Calculated properties

PBE predicts that NbAsI (No. 8) has a calculated band gap of 0.00 eV.

Measurements on InN (F-43m) find a highest zone-centre phonon of 457 cm⁻¹ (film, Raman scattering). PBEsol gives rock salt indium(III) nitride (No. 225) (remark: without LO-TO splitting) a highest-frequency Γ mode without LO–TO splitting of 277 1/cm.

When YNi (Pnma) at ambient pressure is measured, the volume is 20.34 Å³/atom (diffraction). PET-OMAD-S (machine-learned potential) predicts that FeB-type YNi (P = 2.5 GPa) has an atomic volume of 18.7 Å^3/atom.

PBEsol predicts that SnSi3CGe3 (No. 8) has a DOS near E_F (about ±0.2 eV) of 0.181 states/eV per atom.

PBE0@PBE gives Ga6P5As (No. 156) (applied [0001]–[1-100] shear of +6.75%) a calculated band gap of 2.29 eV.

r2SCAN gives sulvanite copper niobium sulfide (No. 215) a modulus of rigidity (Hill average) of 27.18 GPa, an E_VRH of 67.42 GPa, an elastic constant C11 of 100.9 GPa, an elastic constant C12 of 14.46 GPa and an elastic constant C44 of 19.74 GPa.

r2SCAN predicts that Ge3Si (No. 156) (under biaxial strain of +2.4% in the (0001) plane) has a lowest optical-branch frequency at the BZ center (negative for an imaginary mode) of 54.76 1/cm.

PBEsol gives vanadium niobium telluride (VNbTe5) (No. 38) a magnetic moment per atom of 0.29 Bohr magnetons per atom.